Computed values

Crystal; Symmetry; Case; Functional; Result; expt.
ordered Cs0.2K0.8H(100); C2/m, monoclinic; 11.7-Å-thick slab; WC; conduction band minimum below the vacuum level 0.95 eV; -
La2 P2 Rh1 Ru3 Si2; C2, monoclinic; -; MACE-MPA-0 (machine-learned potential); heat of formation -1.05 eV atom⁻¹; -
CoNiAs; P-62m; (10-10) surface, 5.2 Å film; r2SCAN meta-GGA; workfunction 4.83 eV; -
zirconium zinc antimonide (Zr6ZnSb2); P-62m, hexagonal; (10-10) slab, 13.2-Å-thick slab; r2SCAN+SOC; workfunction 3.67 eV; -
S4 Sb1 V1; C2/m, monoclinic; two-dimensional crystal, 2-layer slab; HSE03; largest atomic spin magnetic moment 1.758 μ_B; -
Cl1 I1; Cm, monoclinic; -; HISS; "calculated width of the largest electronic gap close to EF 3.620 eV; calculated energy gap between occupied and unoccupied states 3.620 eV"; -
iridium gold silicide (Ir2AuSi2); I4/mmm, tetragonal; -; r2SCAN meta-GGA; average DOS within approximately ±0.2 eV of the Fermi level 0.168 states/eV per atom; -
Mo2 Se3 Te3 W1; -; neutral antisite selenium on the tellurium sublattice (next to 2 Mo and 1 W) in a sheet, 27-atom simulation cell, with respect to the elemental phases; DFT (PBEsol); E_form -0.72 eV; -
sodium gold carbide (NaAuC2); P-6m2, hexagonal; -; DFT (PBEsol); atomic volume 21.6 Å³/atom; -
Ti3Ru2Pt intermetallic; P4/mmm, tetragonal; (101) slab, 8.8-Å-thick slab; r2SCAN meta-GGA; E_surf 2.50 J/m²; -
2H-WS2; P63/mmc; sheet, 3 layers; rev-vdW-DF2; calculated Eg (direct) 1.833 eV; WS2 (P63/mmc): smallest direct gap = 1.97 eV (roughly, as the A exciton's energy, at an unstated temperature, by spectroscopic ellipsometry, on exfoliated multilayer flakes)
Ge1 S3 Se5 Sn3; P3m1, trigonal; chromium incorporated on the tin sublattice (site 2 of 3), 1 in every 12 substituted; HSE06 hybrid DFT; "calculated width of the largest electronic gap close to EF 0.433 eV; calculated energy gap between occupied and unoccupied states 0.000 eV; net spin magnetization integrated over the cell 2 μ_B; largest atomic spin magnetic moment 3.091 μ_B"; -